Simulation summary

[DFT (PBE)] CoCl2, sheet, +1.2% biaxial strain in its plane: ionization potential = 6.37 eV
[HSEsol] cubic perovskite lead hafnate, initial space group: Pm-3m: theoretical direct band gap = 3.417 eV; vs experiment: PbHfO3 (perovskite, Pbam): band gap 3.4 eV (optical measurement)
[WC] trigonal Pb3SSeTe (space group P3m1): E_f = -0.47 eV/atom
[DFT (PBEsol)] tetragonal tantalum(V) oxide (Ta2O5) (space group I4/mmm), 5 GPa: theoretical direct band gap = 1.733 eV; vs experiment: Ta2O5 (Amm2) at ambient pressure: band gap 4.0 eV (powder, diffuse reflectance)
[PET-OMat-S (machine-learned potential)] Ga2InBi3 (space group P-3m1): G_VRH = 8.20 GPa, Hill Young's modulus EH = 23.09 GPa, elastic stiffness coefficient c11 = 51.47 GPa, elastic stiffness coefficient c12 = 42.74 GPa, elastic stiffness coefficient c13 = 25.20 GPa, elastic stiffness coefficient c33 = 85.28 GPa
[DFT (PBE)] tetragonal Cs6CdZnBr10 (space group I-42m), +1% isotropic strain within the (001) plane: volume per atom = 43.3 A^3/atom
[SevenNet-l3i5 (machine-learned potential)] tetragonal Cs2PbCdCl6 (space group P4/mmm): volume per atom = 34.2 A^3/atom
[DFT (PBEsol)] orthorhombic GeSiO4 (space group Cmmm), -1.2% strain applied along the [100] axis: E_strain = 1.981 meV per atom, uniaxial tensile stress (negative in compression) = -6.103 GPa
[DFT (PBE)] Mg10TlGa (space group C2): length of lattice vector a = 10.80 angstrom, b = 5.512 angstrom, lattice constant c = 9.547 angstrom, density ρ = 3.186 g/cc, average nearest-neighbor distance = 3.092 angstrom, conventional unit cell angle β = 108.5 °
[GW (G₀W₀@LDA)] orthorhombic osmium diphosphide (OsP2) (space group Pnnm), lattice parameters set to OsAs2 values: theoretical direct band gap = 0.788 eV
[SevenNet-l3i5 (machine-learned potential)] monoclinic ZrHf3O8 (space group Cm): lowest zone-center optical phonon frequency (negative if imaginary) = 63.17 cm⁻¹
[DFT (PBE)] rhombohedral TiRuO3 (space group R3c), -1% isotropic strain within the (0001) plane: theoretical band gap = 0.37 eV
[DFT (PBE)] orthorhombic tungsten phosphide, +0.5% strain applied along the [100] axis: length of lattice vector a = 5.783 angstrom, b = 3.266 angstrom, lattice constant c = 6.239 angstrom, density ρ = 12.11 g/cc, average nearest-neighbor distance = 2.477 angstrom, minimum first-shell distance around W = 2.477 angstrom; vs experiment: WP (MnP-type orthorhombic, Pnma): a = 5.722, b = 3.243, c = 6.211 Å (300 K, Pnma setting, powder X-ray diffraction, on the paper's own axes); unstrained WP (Pnma): density 12.365 g/cm³ (X-ray)
[PET-OMAD-S (machine-learned potential)] rhombohedral potassium metaantimonate (KSbO3) (space group R-3): elastic stiffness coefficient c44 = 22.10 GPa, Hill-averaged Poisson ratio = 0.295, longitudinal acoustic velocity (polycrystalline average) = 4.971 km/s, transverse elastic wave velocity in the polycrystal = 2.681 km/s, Debye characteristic temperature from elastic data = 357.6 K
[r2SCAN meta-GGA] vanadium aluminum carbide MAX phase, +1.2% strain applied along the [11-20] axis: DOS near EF (about ±0.2 eV) = 0.550 states/eV per atom, E_strain = 1.596 meV per atom, uniaxial tensile stress (negative in compression) = 3.514 GPa
[r2SCAN meta-GGA] ThSbTe (space group P4/nmm), +2% biaxial strain in the (100) plane: E_strain = 8.039 meV per atom, half-trace of the in-plane stress tensor (compression negative) = 1.999 GPa
[PET-OMat-S (machine-learned potential)] orthorhombic Ga3AlP2As2 (space group I212121): E − E(Pmm2 ordering) = 0.382 meV per atom
[DFT (PBEsol)] orthorhombic Pt3ZnO6 (space group Cmmm), +1% strain applied along the [100] axis: E_strain = 0.875 meV per atom, uniaxial tensile stress (negative in compression) = 2.689 GPa
[r²SCAN+rVV10] rhombohedral LaScBi2O6 (space group R3) (remark: doubtful): direction-averaged hole mass mh (harmonic mean) = 2.381 m₀
[DFT (PBEsol)] trigonal lithium gallium sulfide (LiGaS2) (space group P-3m1), -1.5% isotropic strain within the (0001) plane (remark: without LO-TO splitting): top zone-centre optical mode = 375 cm⁻¹
[HSE06@PBE] orthorhombic MgZn2O3 (space group Imm2): theoretical band gap = 3.27 eV; vs experiment: MgZn2O3 (alloy, P63mc): band gap 3.99 eV (film, optical transmission)
[PET-OMAD-S (machine-learned potential)] tetragonal niobium phosphide (NbP) (space group I41md): volume per atom = 15.6 A^3/atom
[HSE06 hybrid DFT] tetragonal ZrHfO4 (space group P4/mmm): theoretical band gap = 4.98 eV
[LAK] monoclinic Mg3ZnS4 (space group C2/m), +2.4% biaxial strain in (010), no Poisson relaxation: electron effective mass = 0.37 m₀